LDA run on Ba4Zr3PbO12 [Im-3m] finished: formation energy per atom = -3.29 eV atom⁻¹
PBE+rVV10L run on orthorhombic chromium trisulfide [Ama2, #40] finished: calculated band gap = 0.35 eV
WC run on ZrTiGe4O12 [C2], +2.4% shear strain between [001] and [010] finished: calculated band gap = 3.12 eV
PBE+U run on monoclinic Cd₄CoO₅ [C2/m, #12] finished: max. atomic spin moment m_s = 2.720 μ_B
PBE+rVV10L run on monoclinic Al₄Ni₃ [C2/m, #12] finished: total DOS at the Fermi energy = 0.523 states/eV per atom
GGA-PBE run on trigonal N₂NbZr [P3m1, #156] finished: total DOS at the Fermi energy = 0.799 states/eV per atom, average electron speed at the Fermi level = 2.709 10⁵ m/s
LDA run on TaWMoAsP2 [Cm] finished: formation energy per atom = -0.60 eV atom⁻¹
GGA-PBE run on rhombohedral Li₂Mn₃NiO₈ [R3̄m, #166], ε_biax = +1% in the (0001) plane, all other strains zero (remark: not the ground state) finished: max. atomic spin moment m_s = 2.473 μ_B, strain energy = 2.021 meV per atom, average of the two in-plane principal stresses (tension taken as positive) = 3.196 GPa; vs measured: LiNi0.5Mn1.5O4 (P4332): ordered moment 2.8 μB (for Mn, at 5 K, by neutron diffraction, on a powder)
GGA-PBEsol run on ZrSnS4 [P-4m2], on the lattice of ZrSnSe4 finished: ⟨d_NN⟩ = 2.593 Å, mean distance d_avg of the 2 nearest atoms from the S site = 2.593 Å
LDA run on HfZrSe10, sheet, +1% biaxial strain in its plane (remark: doubtful) finished: work function φ = 5.29 eV
GGA-PBEsol run on Ru [Fm-3m], at 4 GPa finished: DOS near E_F (about ±0.2 eV) = 1.034 states/eV per atom, Voigt–Reuss–Hill shear modulus = 207.0 GPa, VRH Young's modulus = 521.6 GPa, enthalpy difference with respect to the hcp phase = 130.1 meV per atom; vs measured: Ru (P63/mmc) at ambient pressure: shear modulus 190.9 GPa (single crystal, 295 K), Young's modulus 414 GPa (static)
GGA-PBE run on CuCoSe2 [P3m1] (remark: not the ground state) finished: formation energy per atom = -0.09 eV atom⁻¹
GGA-PBEsol run on rhombohedral AgMn₄O₈ [R3̄m, #166], +2.4% uniaxial strain parallel to [112̄0] finished: calculated band gap = 0.00 eV
SevenNet-0 (machine-learned potential) run on rhombohedral CsGeH₆KO₆ [R3, #146] finished: Voigt–Reuss–Hill shear modulus = 6.11 GPa, VRH Young's modulus = 16.90 GPa, elastic constant C11 = 34.89 GPa, elastic constant C12 = 18.15 GPa, elastic constant C13 = 21.95 GPa, elastic constant C33 = 25.60 GPa
rev-vdW-DF2 run on molybdomenite (lead selenite), +1% uniaxial strain parallel to [100] finished: distance from selenium to the furthest atom in its first coordination sphere = 1.742 Å, mean strain normal to the load axis = -0.341 %
EAM (force field) run on FePd2Pt [Pmmm], +1.6% uniaxial strain along [010] finished: strain energy = 1.301 meV per atom, uniaxial stress σ (positive in tension) = 1.915 GPa
PBE+U run on CuCr2O3 [C2/m] finished: max. atomic spin moment m_s = 3.481 μ_B
GGA-PBE run on orthorhombic Cd₂S₂SeZn [Imm2, #44], ε_biax = -2.4% in the (010) plane, all other strains zero finished: ⟨d_NN⟩ = 2.457 Å, shortest Se nearest-neighbour distance = 2.456 Å, distance from selenium to the furthest atom in its first coordination sphere = 2.616 Å
LDA run on tetragonal HfNb₂O₆ [I4/mmm, #139] finished: DOS near E_F (about ±0.2 eV) = 0.901 states/eV per atom
HSE run on trigonal Al₃P₂Sb [P3m1, #156] finished: calculated band gap = 0.76 eV
GW (G0W0@PBE) run on 2H-tin disulfide [P3̄m1, #164], (0001) in-plane biaxial strain of -0.8% finished: calculated smallest direct gap = 2.678 eV; vs measured: unstrained SnS2 (CdI2 type, P-3m1): smallest direct gap 2.88 eV (single crystal, forbidden direct transitions, optical absorption)
PET-OMat-S (machine-learned potential) run on tetragonal PRu₄Sb [P4mm, #99] finished: volume = 15.5 Å3/atom
GGA-PBEsol run on rock-salt ZrN [Fm-3m], +0.8% biaxial strain in the (001) plane (remark: without LO-TO splitting) finished: highest-frequency Γ mode without LO–TO splitting = 507 cm-1
r²SCAN run on hexagonal CrGe₃La [P6₃/mmc, #194] finished: magnetic moment per atom = 0.31 μB/atom; vs measured: saturation moment per atom 0.25 μB (hexagonal)
GGA-PBEsol run on rhombohedral CoFe [R3̄m, #166] finished: magnetic moment per atom = 0.00 μB/atom; vs measured: CoFe (phase not stated): saturation moment per atom 2.4 μB (293 K)
PET-OMAD-S (machine-learned potential) run on tetragonal Al₂As₂InP [I4̄m2, #119], 2 GPa finished: volume = 23.0 Å3/atom
LDA run on hexagonal manganese diboride [P6/mmm, #191], (0001) in-plane biaxial strain of +0.8% finished: magnetic moment per atom = 0.00 μB/atom; vs measured: unstrained MnB2 (AlB2 type, P6/mmm): saturation moment per atom 0.0633 μB
r²SCAN run on InSbTe3, sheet (remark: doubtful) finished: EA = 4.54 eV
rVV10 run on orthorhombic Mo₃Se₂Te₆W [Imm2, #44] finished: volume = 25.4 Å3/atom
GGA-PBE run on orthorhombic Ni₃PtSi₄ [Pmc2₁, #26] finished: volume = 13.0 Å3/atom
LDA run on cubic titanium [Im3̄m, #229] finished: DOS near E_F (about ±0.2 eV) = 2.009 states/eV per atom, average electron speed at the Fermi level = 3.254 10⁵ m/s
r²SCAN run on bcc iron finished: DOS near E_F (about ±0.2 eV) = 0.750 states/eV per atom, average electron speed at the Fermi level = 4.448 10⁵ m/s, spin polarisation near the Fermi level = -67.71 %, Voigt–Reuss–Hill shear modulus = 66.98 GPa, VRH Young's modulus = 178.3 GPa, elastic constant C11 = 226.2 GPa; vs measured: shear modulus 83 GPa (298 K), Young's modulus 206 GPa (ferrite), C11 237 GPa (α, bcc, single crystal, 298 K)